First-principles data

Compound  Symmetry  System  Functional  Remark  Result  observed
hexagonal Re2U  -  -  DFT-r2SCAN  -  V/N 17.9 Å³ per atom  volume = 18.24 Å³/atom (diffraction)
Cr  Pm-3n  hafnium on a lattice site (14-fold site), 1 in every 32 substituted  DFT-HSE06  -  substitution energy E_sub 1.70 eV  -
Ga8PAs4Sb3  Cm  -  DFT-HSE06  -  length of lattice vector a 26.97 Å; b 4.124 Å; c 7.139 Å  -
ZrAuCu4  F-43m  neutral Au vacancy, 24-atom cell  DFT (LDA)  -  electronic density of states near the Fermi level (within about 0.4 eV) 0.482 states/eV per atom  -
TiAgAl2  I-4m2  (100) surface, 7.8 Å film  HSE12  -  calculated band gap E_g 0.00 eV  -
Ta2Al4C5  C2/m  neutral vacant aluminum site (4-fold site), 33-atom supercell, referenced to the pure elements  MACE-MPA-0 (machine-learned potential)  -  ΔE_f 2.83 eV  -
Mg3SeTe2  Cc  (010) surface, 13.3 Å film  DFT-HSE06  -  EA 3.06 eV  -
Bi4S5Se  C2/m  -  DFT-PBEsol  -  wavenumber of the lowest-lying optical phonon at the Brillouin zone centre (negative if imaginary) 26.21 cm-1  -
Np2Pd2In  P4/mbm  (100) surface, 7.5 Å film  DFT (LDA)  not the ground state  spin polarization near the Fermi level 81.44 %; maximum spin magnetic moment on a single atom 3.675 Bohr magnetons  -
ScYN2 (1 1 0)  I41/amd  9.9 Å thin film  DFT-r2SCAN  -  EA 2.11 eV  -
CoFeTaTi  F-43m  -  DFT-PBEsol  -  θ_D from elastic constants 367.8 K  -
ZnBeGe2As4  I-42m  -  DFT-r2SCAN  -  V/N 21.1 Å³ per atom  -
CaSb2F12  P-1  freestanding sheet, thickness of 2 layers  r2SCAN+D3(BJ)  -  EA 5.24 eV  -
Al2RhRu2Ta  P4mm  neutral vacant rhodium site (site 2 of 2), 48-atom supercell, referenced to the pure elements  DFT-r2SCAN  -  ΔE_f 2.94 eV  -
Ba2ZrTiO6  P4mm  Bi substituting for Zr, 1 in 4  DFT-r2SCAN  -  maximum spin magnetic moment on a single atom 0.171 Bohr magnetons  -
Co5Mo (10-10)  P-62m  15.1 Å thin film  DFT-PBEsol  -  surface formation energy 3.27 J/m^2  -